Calculated properties

orthorhombic Pt10InPb (space group Pmmm, #47) / PBEsol / V/N: 15.9 Å³ per atom
rhombohedral NbTaCo3Ag (space group R3m, #160) / r2SCAN / V/N: 13.6 Å³ per atom
Mg2ScN (space group R-3m) / r2SCAN+D3(BJ) / V/N: 17.2 Å³ per atom
trigonal AgAlS2 (space group P3m1, #156) / PBEsol / V/N: 17.9 Å³ per atom [observed: volume 18.14 Å³/atom (diffraction)]